First-principles data

We ran r2SCAN+D4 on matlockite-type BaClF (P4/nmm) and found that its elastic tensor component C33 is 67.3 GPa, its elastic tensor component C44 is 21.6 GPa and its elastic tensor component C66 is 25.4 GPa. In experiments on BaClF (P4/nmm), the C33 is 65.6 GPa (sound velocities), the C44 is 20.4 GPa (sound velocities) and the C66 is 23.8 GPa (sound velocities).

We ran LAK on cubic perovskite thallium manganese chloride and found that its elastic tensor component C33 is 67.6 GPa, its elastic tensor component C44 is 17.9 GPa and its elastic tensor component C66 is 17.9 GPa.

When zinc-blende cadmium sulfide is calculated with revPBE+D3, the elastic tensor component C33 is 68.2 GPa, the elastic tensor component C44 is 22.0 GPa and the elastic tensor component C66 is 22.0 GPa.

We ran r²SCAN on pyrite-type platinum diarsenide and found that its elastic tensor component C33 is 332 GPa, its elastic tensor component C44 is 80.8 GPa and its elastic tensor component C66 is 80.8 GPa.